Crystal, Symmetry, System, Method, Remark, Energy of formation [eV per atom], experimental value
hexagonal RbCdBr3, "P63mc, No. 186", -, DFT (LDA), -, -1.52, RbCdBr3 (Pnma): formation enthalpy -727 kJ/mol (by solution calorimetry)
monoclinic PtNi7Ge7Si, "Cm, No. 8", -, DFT-PBE, doubtful: it includes the strain energy of another functional's geometry, -0.30, -
Ag2PdAl, F-43m, -, revPBE, -, -0.25, -
hexagonal HfRhGe, "P-62m, No. 189", -, WC, doubtful: it includes the strain energy of another functional's geometry, -0.89, -
Ga2AlSbAs2, Imm2, -, DFT-PBEsol, -, -0.24, -
trigonal ScIn3O6, "P-3m1, No. 164", -, r2SCAN+rVV10, doubtful: it includes the strain energy of another functional's geometry, -2.31, -
orthorhombic Ba2CoPd4Al4, "Cmce, No. 64", -, DFT-PBE, -, -0.62, -
tetragonal Cu2ZnGeTe4, "I-42m, No. 121", -, PBE+D3(BJ), -, -0.11, -
Cs2ZrPAs, Immm, -, DFT-r2SCAN, doubtful: it includes the strain energy of another functional's geometry, -0.38, -
orthorhombic ZrVSi2, "Cmmm, No. 65", -, rVV10, doubtful: it includes the strain energy of another functional's geometry, -0.25, -
orthorhombic Nb2CrSi6, "C222, No. 21", -, DFT-r2SCAN, -, -0.37, -
Sn5Ge3O8, P4mm, P4mm order with 33% unlike pairs, rVV10, -, -1.34, -